According to GFN1-xTB (tight binding), SiC [P3m1] (+0.75% biaxial strain in the (0001) plane) has a calculated smallest direct gap of 2.224 eV. As measured, unstrained SiC (cubic, F-43m) has a smallest direct gap of 6.0 eV (300 K).
At the Stillinger-Weber (force field) level, CdTe (cadmium(II) telluride) (ε<sub>biax</sub> = +1% in the (001) plane) shows a volume of 35 Å³/atom. In experiments on unstrained CdTe (F-43m), the volume is 34.01 Å³/atom (diffraction).
At the WC level, PtRh [#141] shows a density of states within about 0.2 eV of the Fermi level of 1.671 states/eV per atom and a mean Fermi velocity of 3.819 10⁵ m/s.
At the PBEsol level, TiAg3 [P4/mmm] shows an elastic constant C13 of 106.4 GPa, an elastic constant C33 of 157.3 GPa, an elastic constant C44 of 60.36 GPa, a Drude plasma energy (mean over directions) of 5.379 eV, a Drude plasma energy (in the basal plane) of 5.702 eV and a Drude plasma energy (along c) of 4.665 eV.
At the GW (G₀W₀@PBE) level, BaHgO2 [R-3m] (-1.5% biaxial strain in the (0001) plane) shows a calculated band gap of 4.1 eV.
According to GW (G₀W₀@PBE), B3 beryllium selenide (at 5 gigapascals) has a calculated smallest direct gap of 6.162 eV. In experiments on BeSe (zincblende, F-43m) at ambient pressure, the smallest direct gap is 5.5 eV (direct gap at zone centre).
According to PBE+D3(BJ), 3R-calcium disilicide [#166] (+2.4% axial strain in the [11-20] direction) has a volume of 22 Å³/atom. Experiment gives unstrained CaSi2 (P-3m1) a volume of 22.25 Å³/atom (diffraction).
According to r²SCAN, HfMo2 [Fd-3m] has a volume of 18 Å³/atom. Experiment gives HfMo2 (Fd-3m) a volume of 17.93 Å³/atom (diffraction).